First-principles data

DFT (PBEsol) predicts that rhombohedral Fe3Ni2(0001) surface in R-3m (8.1 Å thick) has a calculated band gap of 0.00 eV.
DFT (PBEsol) gives orthorhombic PtGe2(010) surface in Pnnm (12.4 Å thick) a mean distance to the nearest neighbour of 2.478 Å, a distance between the film's outermost nuclei of 10.72 Å and a shortest distance between two atoms of 2.445 Å.
DFT-LDA predicts that rhombohedral Bi3Se4 in R-3m (remark: doubtful) has a density of states within about 0.4 eV of the Fermi level of 0.351 states/eV per atom.
rev-vdW-DF2 predicts that neutral V_S in hexagonal MoSSe in P-6m2 (24-atom supercell, referenced to the pure elements) has a formation energy of 3.46 eV.
rigid-ion Morse (force field) predicts that monoclinic MgZnGe2O6 in Cm has an elastic Debye temperature of 498.7 K.
HSE06 hybrid DFT gives rocksalt BaS a calculated band gap of 3.06 eV. As measured, BaS (Fm-3m) has a band gap of 3.8 eV (rock salt, indirect).
r2SCAN meta-GGA gives monoclinic ZnCd2Hg3S3Te3(010) surface in Cm (13.0 Å thick) a calculated band gap of 0.85 eV.
DFT (PBEsol) predicts that La_Zr in tetragonal Hf2ZrTiO8 in I-4 (site fraction 1/4) (remark: doubtful: the moment doesn't fit the electron count, so bands are partly filled on this k-mesh) has a net spin moment of the cell of 0.721 μB and a largest spin moment on one atom of 0.042 μB.
MACE-MPA-0+D3(BJ) (machine-learned potential) gives a freestanding sheet of rhombohedral MoSeTe in R3m (N = 3 layers) a cleavage energy of 0.62 J/m².
PBE0@PBE predicts that the (110) surface of zinc-blende GaP in F-43m (7.7 Å film) has an electron affinity of 3.62 eV. Measurements on it find an electron affinity of 3.45 eV (single crystal, (110) face, cleaved surface, approximate preliminary value, photoemission).
DFT (PBE) gives monoclinic InGa2Al2As5(010) surface in Cm (6.2 Å thick) a calculated band gap of 0.45 eV.
DFT (PBEsol) gives wurtzite CdS(11-20) surface (10.3 Å thick) an ionization potential of 6.05 eV. In the lab, CdS (P63mc) shows an ionisation energy of 7.26 eV (photoemission).
PBE+D3(BJ) gives monoclinic W2MoS5Te in Cm a formation energy of -0.80 eV per atom.
PBE+D3(BJ) gives neutral V_As in zincblende AlAs in F-43m (in the aluminum-rich limit, using a cell of 32 atoms) (remark: doubtful: it includes the strain energy of another functional's geometry) a formation energy of 3.66 eV.
DFT (PBEsol) gives neutral W_Zr in tetragonal ZrW2 in I4_1/amd (-2.4% biaxial strain in the (001) plane, 24-atom supercell) a density of states within about 0.4 eV of the Fermi level of 0.504 states/eV per atom.
DFT (PBEsol) predicts that TaNbO5 in Pmn21 has a formation energy of -2.83 eV per atom.
DFT (PBE) predicts that trigonal Cd2ZnS2Se(11-20) surface in P3m1 (6.2 Å thick) has a mean distance to the nearest neighbour of 2.436 Å, a distance between the film's outermost nuclei of 4.741 Å and a shortest distance between two atoms of 2.305 Å.
vdW-DF-C09 predicts that hexagonal ZrRuSi in P-62m has a calculated band gap of 0.00 eV. When it is measured, the band gap is 0 eV (Fe2P type, a metal, no gap).
r2SCAN meta-GGA predicts that monoclinic Li2GeSe3 in Cc (remark: doubtful: it includes the strain energy of another functional's geometry) has a formation energy of -0.90 eV per atom.
DFT (PBEsol) gives Ag2CuIn in P3m1 an elastic Debye temperature of 210.5 K.
DFT (PBEsol) gives Bi_Ge in orthorhombic SnGeO4 in Cmmm (site fraction 1/4) a lattice constant a of 6.627 Å, a lattice constant b of 6.646 Å, a lattice constant c of 3.129 Å, a mean distance from the doped site to its 6 nearest neighbours of 2.164 Å and a change in volume per atom of 6.554 %.
r2SCAN meta-GGA gives a neutral As vacancy (next to 4 In) in In3GaP2As2 in Pmm2 (32-atom cell) (remark: doubtful: the moment doesn't fit the electron count, so bands are partly filled on this k-mesh) a net spin moment of the cell of 0.706 μB and a largest spin moment on one atom of 0.077 μB.
HSE06 hybrid DFT gives orthorhombic Sc4InN5(010) surface in Immm (6.8 Å thick) an electron affinity of 2.52 eV.
PBE+D3(BJ) predicts that a freestanding sheet of monoclinic W3MoS8 in Cm (1 layer thick) has a cleavage energy of 0.55 J/m².